Calculated properties

Within DFT-PBEsol, MgSc2O4 (Fd-3m) is found to have a volume of 11.8 Å³/atom.
Bi2(CN2)3 (R-3c) was studied in DFT-r2SCAN, where its volume equals 18.0 Å³/atom.
CsRbZn8Sb2Te6O32 (P-1) was studied in DFT-r2SCAN, where its volume equals 13.5 Å³/atom.
Ni16GaSi31H (R3m) (no spin) was studied in DFT-r2SCAN, where its volume equals 12.8 Å³/atom.
Ca2HgGa (P2_1/m) was studied in DFT-r2SCAN, where its volume equals 26.8 Å³/atom.
ThCoNiGa2 (P4/nmm) was studied in DFT (LDA), where its volume equals 15.8 Å³/atom.
Sc24GeTe11S24 (Pmmm) was studied in HSEsol, where its volume equals 24.2 Å³/atom.
Within r2SCAN+rVV10, Ga16V2O29 (P321) is found to have a volume of 10.4 Å³/atom.
As measured, Fe3Ge (P63/mmc) has a volume of 12.21 Å³/atom (diffraction). Within DFT-r2SCAN, D03 Fe3Ge is found to have a volume of 11.9 Å³/atom.
Tl3NbO4 (Pmn2_1) was studied in DFT-HSE06, where its volume equals 22.9 Å³/atom.
As measured, BiTa7O19 (P-6c2) has a volume of 12.43 Å³/atom (diffraction). Within DFT-r2SCAN, BiTa7O19 (P-6c2) is found to have a volume of 12.5 Å³/atom.
Within DFT-r2SCAN, TaRhPt (Pnma) is found to have a volume of 15.6 Å³/atom.
Within DFT-r2SCAN, Li7BiSe2 (Immm) is found to have a volume of 18.6 Å³/atom.
Lu15RuW8O48 (P2) was studied in DFT-r2SCAN, where its volume equals 11.9 Å³/atom.
Within DFT-r2SCAN, Ti4C3Se (R-3m) is found to have a volume of 11.8 Å³/atom.
CsNa2CaPt6B2 (P6/mmm) was studied in DFT-r2SCAN, where its volume equals 18.3 Å³/atom.
Within DFT-r2SCAN, CsTa6Nb12C9O6 (P-31m) is found to have a volume of 14.7 Å³/atom.
Within DFT-r2SCAN, Na2PdPtCuAg (Cm) is found to have a volume of 17.6 Å³/atom.
Within DFT-r2SCAN, ErPdSb (F-43m) is found to have a volume of 23.1 Å³/atom.
Within DFT-PBEsol, ScPt5Bi2 (I4/mmm) is found to have a volume of 20.4 Å³/atom.
Experiment gives LaCuO3 (P4/mmm) a volume of 11.59 Å³/atom (diffraction). LaCuO3 (Pm-3m) was studied in r2SCAN+U, where its volume equals 11.4 Å³/atom.
When GeI2 (P-6m2) is measured, the volume is 32.94 Å³/atom (diffraction). Within r2SCAN+rVV10, GeI2 (germanium diiodide) (Fddd) is found to have a volume of 35.7 Å³/atom.
Pd18P23S13 (P1) was studied in DFT-r2SCAN, where its volume equals 18.1 Å³/atom.
Within DFT-r2SCAN, VW12Pb (I4/mmm) is found to have a volume of 16.7 Å³/atom.
Within DFT-r2SCAN, Zr8C7Te2 (P-3m1) is found to have a volume of 15.7 Å³/atom.
PtRuTe4 (P2_1/c) was studied in r2SCAN+rVV10, where its volume equals 23.1 Å³/atom.
Within r2SCAN+rVV10, Na4Ag2MnCl8 (P4/nmm) is found to have a volume of 22.4 Å³/atom.
Ni2CuB2 (P-3m1) was studied in DFT-r2SCAN, where its volume equals 9.4 Å³/atom.
LiRh7O12 (R3) was studied in DFT-r2SCAN, where its volume equals 10.4 Å³/atom.
Within DFT-r2SCAN, Mg2Ni9O13 (Cm) is found to have a volume of 9.1 Å³/atom.
AuIn (Fm-3m) was studied in DFT-r2SCAN, where its volume equals 22.9 Å³/atom.
Within DFT-r2SCAN, Ag3Ta4O12 (Im-3) is found to have a volume of 12.4 Å³/atom.